DFT results

When GaV<sub>4</sub>S<sub>8</sub> (#216) is calculated with DFT-r2SCAN, the average DOS within approximately ±0.4 eV of the Fermi level is 0.267 states/eV per atom, the spin polarisation in the vicinity of the Fermi level is -37.22 % and the highest spin moment of any atom is 1.315 μB. In the lab, GaV4S8 (rhombohedral lacunar spinel, R3m) shows an ordered moment of 0.22 μB (for V, 1.5 K, powder neutron diffraction).
When Mo<sub>5</sub>B<sub>2</sub>Si T2 phase (pressure: 2.5 GPa) is calculated with vdW-DF2, the average DOS within approximately ±0.4 eV of the Fermi level is 0.638 states/eV per atom.